DFT results

CoSe in P63/mmc; r2SCAN; density of states within about 0.2 eV of the Fermi energy 0.778 states/eV per atom; mean magnitude of the group velocity on the Fermi surface 2.921 10⁵ m/s
Nb2W3C2N3 in P-6m2, +2% isotropic strain within the (0001) plane; WC; density of states within about 0.2 eV of the Fermi energy 0.269 states/eV per atom
MgScLuGe2 in Cmmm, lattice parameters set to MgCeLuGe2 values; r2SCAN; density of states within about 0.2 eV of the Fermi energy 0.273 states/eV per atom
PbCdSTe in P4/mmm, at 2 GPa; PBEsol; density of states within about 0.2 eV of the Fermi energy 0.144 states/eV per atom
ScTiN2 in Pmmn, under uniaxial strain of +2% in the [010] direction, other dimensions fixed; LDA; density of states within about 0.2 eV of the Fermi energy 0.315 states/eV per atom
Ti in P6/mmm; PBEsol; density of states within about 0.2 eV of the Fermi energy 0.962 states/eV per atom; mean magnitude of the group velocity on the Fermi surface 2.347 10⁵ m/s; G_Hill 64.29 GPa; Young's modulus (Voigt–Reuss–Hill average) 163.6 GPa; total energy relative to the hexagonal close-packed (A3) phase -13.83 meV atom⁻¹; isotropic Poisson ratio (VRH) 0.273; vs measured: shear modulus 60 GPa (polycrystal, resonant ultrasound), Young's modulus 152 GPa (polycrystal, resonant ultrasound); Ti (hcp, P63/mmc): Poisson's ratio 0.34
MnFeNi in P3m1, -0.75% uniaxial strain along [0001]; optB88-vdW; density of states within about 0.2 eV of the Fermi energy 1.355 states/eV per atom; mean magnitude of the group velocity on the Fermi surface 2.685 10⁵ m/s; strain energy per atom 0.816 meV atom⁻¹; uniaxial stress σ (positive in tension) -3.308 GPa
Zr2CdP2 in P4mm, at p = 10 GPa; PBE; density of states within about 0.2 eV of the Fermi energy 0.585 states/eV per atom
Cu2OSe in P-4m2, applied [100]–[001] shear of +6.75%; PBE; density of states within about 0.2 eV of the Fermi energy 0.443 states/eV per atom; mean magnitude of the group velocity on the Fermi surface 4.552 10⁵ m/s; strain energy per atom 0.606 meV atom⁻¹; tangential stress 0.228 GPa
LaTiSc2O6 in P-3m1; r2SCAN; density of states within about 0.2 eV of the Fermi energy 0.408 states/eV per atom; DOS spin polarization near E_F 99.34 %; highest spin magnetic moment among all atomic sites 0.956 μB
AuTlSe2 in I-4m2, +1% equibiaxial strain in (001), other strain components zero; r2SCAN; density of states within about 0.2 eV of the Fermi energy 0.755 states/eV per atom; mean magnitude of the group velocity on the Fermi surface 3.860 10⁵ m/s; strain energy per atom 1.175 meV atom⁻¹; mean in-plane stress (negative in compression) 0.730 GPa
AuSn4 in Ccce, +1.2% [001] uniaxial strain; LDA; density of states within about 0.2 eV of the Fermi energy 0.428 states/eV per atom; uniaxial stress σ (positive in tension) 0.881 GPa
CrMnPSb in P3m1; PBEsol; density of states within about 0.2 eV of the Fermi energy 0.844 states/eV per atom; mean magnitude of the group velocity on the Fermi surface 2.561 10⁵ m/s; DOS spin polarization near E_F 1.87 %; highest spin magnetic moment among all atomic sites 2.354 μB
InB4N5 in R3m; PBE; density of states within about 0.2 eV of the Fermi energy 0.201 states/eV per atom
SnGe in Imm2, +1% isotropic strain within the (010) plane; r2SCAN (remark: doubtful); density of states within about 0.2 eV of the Fermi energy 0.077 states/eV per atom
Cu3GeO4 in Cm, at p = 6 GPa; rev-vdW-DF2; density of states within about 0.2 eV of the Fermi energy 0.730 states/eV per atom